First-principles data

r2SCAN+rVV10 predicts that Ta2O3Cl4 (space group C2/m) has a volume of 23 Å³ per atom.
G₀W₀@HSE06 predicts that half-Heusler TiPtSn (start: HSE06) has a least direct gap by G0W0 from HSE06 of 1.84 eV and an excess of the least direct gap over the band gap by G0W0 from HSE06 of 0.68 eV.
DFT-r2SCAN predicts that KLi2H3S3 (space group Cm, no. 8) has a volume of 19 Å³ per atom.
DFT-r2SCAN predicts that V2MoO8 (space group C2/m, no. 12) has a density of 3.94 g/cm³, an energy above competing phases of 72 meV/atom and a cohesive energy of 5.68 eV/atom.
r2SCAN+rVV10 predicts that Tl2AgCoF6 (space group Fm-3m, no. 225) has a net moment of 0.0 μB per atom.
r2SCAN+rVV10 predicts that CsRbO (space group P4/nmm, no. 129) has an energy of formation of -1.1 eV per atom.
DFT-r2SCAN gives MnFe3N4 (space group I-42m, no. 121) an energy of formation of -0.2 eV per atom.
DFT-r2SCAN gives K3CrS4 (space group Fmm2, no. 42) a net moment of 0.1 μB per atom.
LAK gives LiBeP (space group P63mc, no. 186) a volume of 12 Å³ per atom. Experimentally, LiBeP (P4/nmm) has a volume of 13.15 Å³/atom (diffraction).
DFT-r2SCAN gives HgZn3S4 (space group I-42m, no. 121) a net moment of 0.0 μB per atom.
r2SCAN+rVV10 gives Rb2Se (space group Pnma, no. 62) a bulk modulus of 16 GPa.
DFT-HSE06 predicts that Mg2SeS (space group R-3m) has a calculated least direct gap of 3.73 eV.